DFT results

## zinc-blende cadmium telluride [No. 216]
BLYP results
average volume per atom: 38.7 Å³/atom
observed: volume 34.01 Å³/atom (diffraction)

## zircon-type ytterbium phosphate
r²SCAN results
average volume per atom: 11.6 Å³/atom
observed: volume 11.52 Å³/atom (diffraction)

## orthorhombic Ba₂SmInTe₅ [No. 36]
GGA-PBE results
average volume per atom: 37.7 Å³/atom
observed: volume 35.76 Å³/atom (153 K, diffraction)

## orthorhombic Cs₂ZnGe₃Te₈ [No. 19]
B3LYP results
remark: it relaxed far from the starting structure
average volume per atom: 45.1 Å³/atom
observed: volume 35.86 Å³/atom (293 K, diffraction)